First-principles data

Calculations on Ga3Al3N4P2 (P3m1) (-4.5% uniaxial strain along [11-20]) with GGA-PBEsol yield an average DOS within approximately ±0.4 eV of the Fermi level of 0.105 states/eV per atom, an elastic strain energy of 17.04 meV per atom and a longitudinal stress in uniaxial tension (+) or compression (−) of -9.337 GPa.
Calculations on Ti2WCo6Ni3 (R3m) with r²SCAN yield a density of 9.957 g/cc, a nearest-neighbor distance averaged over all atoms of 2.441 Å, a cell length a of 5.046 Å, a lattice parameter c of 18.36 Å and an average nearest-neighbor distance at the 12-coordinate W site of 2.528 Å.
Calculations on Ca2CdTe3 (Immm) with DFT-LDA yield a vt (polycrystal) of 2.114 km/s and a θD^el of 229.3 K.
With GGA-PBEsol, we obtain for orthorhombic ordered HgS0.5Te0.5 (Pmc21, #26) a bulk modulus B0 of 49 GPa.
Calculations on HfCr4Ga3 (P4/mmm) with r²SCAN yield a volume of 15.0 Å³/atom.
Calculations on orthorhombic LuCoAl4 (Cmcm, #63) with PET-OMat-S (machine-learned potential) (remark: without LO-TO splitting) yield a highest optical phonon frequency at Γ of 411 cm^-1.
Calculations on SnW2S8 (P-3m1) with HSE06+D3(BJ) yield a calculated bandgap of 0.00 eV.
Calculations on Mg5Co6Al (Immm) with AM05 (remark: doubtful: the result may owe much to the strain of another method's geometry) yield a maximum local spin moment of 1.213 μB.
Calculations on tetragonal indium (I4/mmm, #139) ([001] axis strained uniaxially by +3%) with GGA-PBEsol yield a power reflection coefficient at 589 nm of 88.75 %, a RI at 589 nm of 1.136, an extinction coefficient at 589 nm of 5.983, a RI at 193 nm of 0.118 and an extinction coefficient at 193 nm of 1.786. Experiment gives unstrained In (I4/mmm) a refractive index of 1.03 (at 633 nm).
With GGA-PBEsol, we obtain for monoclinic Ga4AlBP4Sb2 (Cm, #8) a me* of 0.26 m0.
Calculations on tetragonal ZnAl2HfN4 (I-42m, #121) with HSE (remark: doubtful) yield a reciprocal of the direction-averaged inverse hole effective mass of 1.632 m0.
Calculations on tetragonal FeGa4Al (I4/mcm, #140) ([110] axis strained uniaxially by +3%) with MACE-MPA-0 (machine-learned potential) yield an elastic strain energy of 4.627 meV per atom and a longitudinal stress in uniaxial tension (+) or compression (−) of 3.144 GPa.
With PET-MAD-S 1.6+D3(BJ) (machine-learned potential), we obtain for orthorhombic C4H10N2O4 (P212121, #19) (at 4 GPa) a volume of 6.9 Å³/atom. When C4H10N2O4 (P212121) at ambient pressure is measured, the volume is 8.11 Å³/atom (diffraction).
With r²SCAN+D3(BJ), we obtain for C6H5ClN2 (P-1) a bulk modulus B0 of 14 GPa.
With AM05, we obtain for tetragonal MgCuSTe (P4/mmm, #123) (at 1.5 GPa) an average DOS within approximately ±0.2 eV of the Fermi level of 0.406 states/eV per atom and an average vF of 5.429 10⁵ m/s.
With MACE-MPA-0 (machine-learned potential), we obtain for Pd6In (R-3) a volume of 16.2 Å³/atom.
With TASK, we obtain for hexagonal vanadium monoselenide (P63/mmc, #194) ((0001) plane strained biaxially by -2%) (remark: not the ground state) a net magnetic moment μ of 1.50 μB/atom.
Calculations on monoclinic Sr2TeSeV4O16 (C2/m, #12) with GGA-PBEsol yield a volume of 15.1 Å³/atom.
Calculations on NiAs-type titanium monotelluride (P63/mmc, #194) (at 4.5 GPa) with r²SCAN yield a cell length a of 3.627 Å, a lattice parameter c of 7.149 Å, a density of 7.156 g/cc, a nearest-neighbor distance averaged over all atoms of 2.753 Å, a d_min(Ti–first shell) of 2.753 Å and a distance from titanium to the furthest atom in its first coordination sphere of 2.753 Å. Experimentally, TiTe (NiAs type (B8), P63/mmc) at ambient pressure has a = 3.83, c = 6.39 Å.
With r²SCAN, we obtain for rhombohedral Ru3Ni2 (R-3m, #166) a volume of 12.6 Å³/atom.
Calculations on rhombohedral V3Mo3Si2 (R32, #155) (+5.4% shear deformation between [1-100] and [0001]) with SCAN yield an average DOS within approximately ±0.2 eV of the Fermi level of 0.385 states/eV per atom.
With MACE-MPA-0 (machine-learned potential), we obtain for cubic NaAg3HfS4 (P-43m, #215) a heat of formation of -0.76 eV per atom.
Calculations on monoclinic YAu3As2 (C2/m, #12) with optPBE-vdW yield a calculated bandgap of 0.00 eV.
Calculations on rhombohedral ordered In0.5Al0.5Sb (R3m, #160) ((0001) plane strained biaxially by +2%) with r²SCAN (remark: without LO-TO splitting) yield a highest optical phonon frequency at Γ of 307 cm^-1.
With MACE-MPA-0 (machine-learned potential), we obtain for defect chalcopyrite manganese gallium selenide ([001] axis strained uniaxially by +1%) a volume of 25.8 Å³/atom. As measured, unstrained MnGa2Se4 (I-4) has a volume of 24.76 Å³/atom (diffraction).
With r²SCAN, we obtain for Ru3CoNiAl5 (P4mm) (at 4 GPa) a volume of 12.4 Å³/atom.
Calculations on hexagonal zinc telluride (P6422, #181) ((11-20) plane strained biaxially by -2.4%) with Stillinger-Weber (force field) (remark: doubtful: it relaxed to a cell whose proportions differ from the given one's by over 8%) yield an elastic strain energy of 8.167 meV per atom and a mean biaxial stress (tension positive) of -2.325 GPa.
Calculations on tetragonal Mo4IrRhCu2 (P4/mmm, #123) ((001) plane strained biaxially by -3%) with HSE yield a volume of 13.5 Å³/atom.
With GGA-PBEsol, we obtain for hexagonal UCoGa (P-62m, #189) ((0001) plane strained biaxially by +0.8%) an average DOS within approximately ±0.2 eV of the Fermi level of 1.433 states/eV per atom, an electron spin polarization in an energy window around EF of 51.83 %, a maximum local spin moment of 1.070 μB, an elastic strain energy of 1.191 meV per atom and a mean biaxial stress (tension positive) of 1.334 GPa.
With r²SCAN, we obtain for monoclinic Nb2NiPt (P2/m, #10) ((001) plane strained biaxially by +1.5%) a volume of 15.5 Å³/atom.
Calculations on tetragonal Ni6IrCo (P4/mmm, #123) with r²SCAN-L yield an average DOS within approximately ±0.2 eV of the Fermi level of 1.418 states/eV per atom, an electron spin polarization in an energy window around EF of -64.94 % and a maximum local spin moment of 1.801 μB.
With sX-LDA, we obtain for trigonal B6NP4As (P3m1, #156) a calculated Eg^dir of 0.699 eV.